Calculated properties

With DFT (PBEsol), we obtain for In$_2$Ga$_2$AlP$_5$ in Cm, #8 (-2% isotropic strain within the (010) plane) an average electron effective mass of 0.36 m_0. With rev-vdW-DF2, we obtain for PbZrBr$_6$ in P312, #149 a cell volume per atom of 34.6 A^3/atom. Calculations on AgCo in R$\bar{3}$m, #166 with vdW-DF2 yield a net spin moment of 0.84 μ_B/atom. Calculations on rhombohedral bismuth iron oxide with DFT (PBEsol) yield a ΔH$_f$ of -1.29 eV per atom. With DFT (PBE), we obtain for Fe$_{13}$Co$_3$ in P4/mmm, #123 (-3% isotropic strain within the (001) plane) a spin polarisation near the Fermi level of -3.51 %, a maximum local spin moment of 2.583 μ_B, an E$_{strained}$ − E$_{unstrained}$ of 15.47 meV/atom and an avg. in-plane stress (+ = tension) of -7.231 GPa. With LAK, we obtain for Au$_2$PdInSn$_4$ in P2/m, #10 an average DOS within approximately ±0.2 eV of the Fermi level of 0.403 states/eV per atom. With PET-MAD-S 1.6 (machine-learned potential), we obtain for W2MoSi6 in C222 an incompressibility of 200 GPa. Calculations on AlZrN$_2$ in P$\bar{3}$m1, #164 (in the unit cell of AlMoN$_2$) with DFT (PBE) yield an average DOS within approximately ±0.2 eV of the Fermi level of 0.207 states/eV per atom and an average Fermi velocity of 7.809 10⁵ m/s. Calculations on a free-standing 2D crystal of SnSSe with DFT (PBE) yield a lowest optical phonon frequency at Γ (imaginary shown as negative) of -93.96 1/cm. With DFT (PBE), we obtain for Ga$_5$AlN$_6$ in P31m, #157 (remark: without LO-TO splitting) a top zone-centre optical mode of 670 1/cm. With DFT (PBEsol), we obtain for H$_2$CdGeO$_4$ in Pm, #6 (-1% isotropic strain within the (001) plane) a lattice constant a of 4.531 Å, a lattice parameter b of 3.003 Å, a unit cell dimension c of 5.186 Å, a crystal density of 5.912 g/cm³, an average nearest-neighbor distance ⟨d$_{NN}$⟩ of 1.396 Å and a distance from cadmium to the furthest atom in its first coordination sphere of 2.771 Å. Calculations on Al$_7$P$_3$As$_4$ in C2, #5 (-1% isotropic strain within the (001) plane) with DFT (PBE) yield a calculated direct gap E$_g$,dir of 1.640 eV. With DFT (LDA), we obtain for SrHfMn$_2$Ga$_{10}$ in Pmmm, #47 a ΔH$_f$ of -0.24 eV per atom. Calculations on YLuSi$_2$O$_7$ in C2, #5 (-1.5% isotropic strain within the (001) plane) with DFT (PBE) yield a distance from silicon to the furthest atom in its first coordination sphere of 1.647 Å and a lattice strain perpendicular to the (001) planes of 1.635 %. Measurements on ZnTe (F-43m) find a band gap of 2.26 eV (bulk). Calculations on zinc telluride (ZnTe) in P6$_3$mc, #186 with DFT (PBEsol) yield a calculated direct gap E$_g$,dir of 1.246 eV. Calculations on Li$_6$Ti$_2$CrF$_{18}$ in P$\bar{3}$m1, #164 with PBE+U yield a maximum local spin moment of 2.000 μ_B. As measured, Ba2ZrTiO6 (alloy, Pm-3m) has a band gap of 3.3 eV (diffuse reflectance). With GLLB-SC, we obtain for Ba$_2$ZrTiO$_6$ in P4/mmm, #123 a calculated band gap E$_g$ of 4.50 eV. With MACE-MPA-0 (machine-learned potential), we obtain for Ag5CuSn2 in Pm (+0.5% uniaxial strain along [001]) a cell volume per atom of 18.7 A^3/atom. With DFT (PBEsol), we obtain for TaSi3C2Ge2 in P3m1 (at 4 GPa) an average DOS within approximately ±0.2 eV of the Fermi level of 0.240 states/eV per atom. Calculations on Mn$_2$Ir$_3$Cu$_3$ in P$\bar{4}$m2, #115 (15 GPa) with DFT (PBE) yield an average DOS within approximately ±0.2 eV of the Fermi level of 0.675 states/eV per atom, a spin polarisation near the Fermi level of 35.51 % and a maximum local spin moment of 2.896 μ_B. Calculations on InGaPSb in R3m, #160 (uniaxial [0001] strain of +0.75%) with DFT (PBEsol) yield an average DOS within approximately ±0.2 eV of the Fermi level of 0.159 states/eV per atom, an average Fermi velocity of 3.904 10⁵ m/s, an E$_{strained}$ − E$_{unstrained}$ of 0.402 meV/atom and a uniaxial normal stress (compression negative) of 0.672 GPa. Calculations on Sc$_3$InN$_4$ in C2/m, #12 (uniaxial [001] strain of +0.75%) with DFT (PBE) yield a hole eff. mass (directional harmonic avg.) of 0.504 m_0, an E$_{strained}$ − E$_{unstrained}$ of 0.697 meV/atom and a uniaxial normal stress (compression negative) of 2.510 GPa. Calculations on rock salt lithium chloride (+3% isotropic strain within the (110) plane) with DFT (r2SCAN) yield an average electron effective mass of 0.47 m_0. With PET-OMat-S (machine-learned potential), we obtain for NbMoSi in P$\bar{6}$2m, #189 a lowest optical phonon frequency at Γ (imaginary shown as negative) of 79.53 1/cm.